rhombohedral indium oxide (0001), 4.8 Å film / PBE / ionization potential (IP) 5.67 eV; vs lab value: In2O3 (Ia-3): ionisation energy = 8.15 eV
rhombohedral SnGeSTe (11-20) (R3m, #160), 8.3 Å film / HSE06@PBE / ionization potential (IP) 4.85 eV
indium(I) iodide, thin film exposing the (010) face, about 12 Å thick, with Tl for the outermost In / r²SCAN / ionization potential (IP) 4.16 eV
3C-silicon carbide (1 1 0), 9.3 Å film, hydrogen-capped / r²SCAN / ionization potential (IP) 5.30 eV
W2MoS3Se3 (Cm), sheet, 2 layers / SCAN (remark: doubtful) / ionization potential (IP) 5.59 eV
trigonal tin dioxide (P-3m1, #164), freestanding sheet, 1 layer / PBE+rVV10L / ionization potential (IP) 8.38 eV; vs lab value: SnO2 (P42/mnm): ionisation energy = 8.6 eV
InAlS3 (Cm), sheet, 2 layers / revPBE+D3 (remark: doubtful) / ionization potential (IP) 6.53 eV
Ga₄Te₂SeS, freestanding sheet / PBEsol+D3 (remark: doubtful) / ionization potential (IP) 5.58 eV
zinc oxide (10-10), 8.5 Å film / HSE06@PBE / ionization potential (IP) 7.36 eV; vs lab value: ionisation energy = 7.82 eV ((10-10) face)
trigonal InGaSb₂ (11-20) (P3m1, #156), 6.7 Å film / PBEsol / ionization potential (IP) 4.93 eV
Sn2TeSe, sheet / LDA / ionization potential (IP) 4.09 eV
Cd2Zn3S5 (R3m), (11-20) surface, 3.9 Å film / PBEsol / ionization potential (IP) 6.14 eV